First-principles data

Experiment gives ZrI3 (Pmmn) a = 6.679, b = 12.594, c = 7.292 Å (293 K, diffraction, on the paper's own axes).
Task: estimate the SCAN result for zirconium triiodide (space group Pmmn).
Answer: a-axis length 6.677 Å, b-axis lattice constant 13.015 Å and c 7.523 Å

In the lab, RuS2 (Pa-3) shows a = 5.59 Å (pyrite).
Q: What does r2SCAN give for pyrite-type RuS2 (space group Pa-3)?
A: The a-axis length is 5.640 Å.

Measurements on HoMnO3 (P63cm) find a = 6.141, c = 11.434 Å (X-ray diffraction).
Task: estimate the MS2 result for h-holmium manganite.
Answer: a-axis length 6.053 Å and c 11.403 Å

In the lab, CdO (Fm-3m) shows a = 4.71 Å (NaCl type).
Task: estimate the revTPSS result for cadmium oxide (space group Fm-3m).
Answer: a-axis length 4.710 Å

In the lab, MnMoO4 (C2/m) shows a = 10.469, b = 9.516, c = 7.143 Å (single crystal, single-crystal X-ray diffraction, on the paper's own axes).
Task: estimate the LDA result for alpha-MnMoO4 (space group C2/m) (remark: it relaxed far from the starting structure).
Answer: a-axis length 9.567 Å, b-axis lattice constant 8.713 Å, c 7.652 Å and unit-cell angle β 114.40 °

Task: estimate the rev-vdW-DF2 result for K<sub>3</sub>Mo<sub>10</sub>O<sub>30</sub> (space group C2/m).
Answer: a-axis length 18.365 Å, b-axis lattice constant 7.563 Å, c 9.961 Å and unit-cell angle β 118.11 °

Task: estimate the revPBE result for LiV3O8 (space group P21/m).
Answer: a-axis length 7.167 Å, b-axis lattice constant 3.589 Å, c 12.024 Å and unit-cell angle β 104.91 °

Experiment gives K2AgVS4 (Fddd) a = 5.807, b = 12.939, c = 22.296 Å (diffraction, on the paper's own axes).
Q: What does r²SCANh give for K<sub>2</sub>AgVS<sub>4</sub> (space group Fddd)?
A: The a-axis length is 5.813 Å, the b-axis lattice constant is 13.023 Å and the c is 22.255 Å.